{"formula": "hexagonal Re1 S2 Se2 Ti1", "sg": "P-6m2", "xc": "PBE+D3(BJ)", "volume [Å³ per atom]": 19}
{"formula": "ZnHgTe2", "sg": "P-4m2", "xc": "PET-MAD-S 1.6 (machine-learned potential)", "volume [Å³ per atom]": 32}
{"formula": "orthorhombic Ba1 Hf2 O6 Sr1", "sg": "Pmm2", "case": "at 3 GPa", "xc": "PET-MAD-S 1.6 (machine-learned potential)", "volume [Å³ per atom]": 14}
{"formula": "PtNiGeSi", "sg": "Pmn21", "xc": "DFT (PBEsol)", "volume [Å³ per atom]": 14}
{"formula": "tetragonal Ag2 Cd1", "sg": "I4/mmm", "xc": "PET-OMAD-S (machine-learned potential)", "volume [Å³ per atom]": 18}
{"formula": "CuPt-ordered Al0.5Ga0.5As", "xc": "PET-OMat-S (machine-learned potential)", "volume [Å³ per atom]": 24}
{"formula": "monoclinic Gd2 O5 Zn2", "sg": "C2/c", "xc": "PBE+U", "volume [Å³ per atom]": 14}
{"formula": "cubic Al1 Sb1 V6", "sg": "Pm-3", "case": "+3% biaxial strain in the (111) plane", "xc": "DFT (PBE)", "volume [Å³ per atom]": 15}
{"formula": "2H-copper gallium oxide", "case": "-0.8% biaxial strain in the (0001) plane", "xc": "DFT (PBE)", "volume [Å³ per atom]": 11, "observed": "unstrained CuGaO2 (R-3m): volume 11.32 Å³/atom (diffraction)"}
{"formula": "tetragonal As1 Ce2 N2", "sg": "I4/mmm", "case": "at 2 GPa", "xc": "DFT (PBEsol)", "volume [Å³ per atom]": 18}
{"formula": "Na3SbS4", "sg": "P-421c", "case": "at 3 GPa", "xc": "PET-OMat-S+D3(BJ) (machine-learned potential)", "volume [Å³ per atom]": 20}
{"formula": "monoclinic C1 N1 Nb1 Ta1", "sg": "Cm", "case": "-1.2% uniaxial strain along [010]", "xc": "DFT (PBEsol)", "volume [Å³ per atom]": 11}